Calculated properties

| formula | symmetry | theory | calculated electronic band gap [eV] | experiment |
|---|---|---|---|---|
| Ag1 S3 Ta1 | P1̄ | G0W0 with spin-orbit coupling | 1.29 | - |
| C4 F6 Hg1 | P1̄ | G0W0 with spin-orbit coupling | 6.94 | - |
| Ca1 Fe1 O4 Sc1 | P4₁22 | r²SCAN+U | 3.03 | - |
| Cu1 Fe1 Ga1 O5 Rh1 | P3m1 | HSE06+D3 | 1.59 | - |
| TiNb3VTe4 | Cm | r²SCAN | 0.00 | - |
| Co3 O12 Rb1 Ru4 | Im3̄ | r²SCAN | 0.00 | - |
| rubidium hexafluorogermanate (Rb₂GeF₆) | P6₃mc | DD-RSH-CAM with spin-orbit coupling | 13.51 | - |
| silver(I) perrhenate (AgReO₄) | F4̄3m | HSE06 | 4.92 | - |
| Cl2 Cs2 I4 Sn1 | C2/m | HSE06 | 1.60 | - |
| B1 Cu1 S2 | P6₃/m | r²SCAN | 0.90 | B1 Cu1 S2 (I-42d): optical gap 3.61 eV (at an unstated temperature, by diffuse reflectance, on a powder) |
| Bi2ZnO6 | P42/mnm | HSE06 | 0.51 | band gap 1.8 eV (approximate, n-type conducting) |
| Al1 F2 Lu1 O2 | C2/c | DD-r²SCANH with spin-orbit coupling | 8.99 | - |
| Bi3 Sc3 Si4 | P6₃/mmc | r²SCAN+rVV10 | 0.00 | - |
| MgCd3S4 | I-42m | HSE06 | 2.66 | - |
| Hf1 Si6 | Pmn2₁ | r²SCAN | 0.00 | - |
| F6 Sb1 Sc1 | P4₂/mcm | r²SCAN+rVV10 | 4.06 | - |
| Bi1 O5 Sr3 | P2₁/c | r²SCAN | 2.29 | - |
| B2 Be1 Nb2 | P4/mbm | r²SCAN | 0.00 | - |
| SrFe2ScAsO3 | I4mm | r²SCANh | 1.80 | - |
| Cr1 O5 P1 V1 | C2/c | HSE06 | 2.02 | - |
| O5 Ru2 Zn1 | Cc | r²SCAN | 0.12 | - |
| Ag2 F6 Li1 | P3 | HSE06 | 1.97 | - |
| O6 Ru2 S1 | P2₁ | r²SCAN+rVV10 | 0.00 | - |
| Al2 Ge2 O7 | P2/m | HSE06 | 4.64 | - |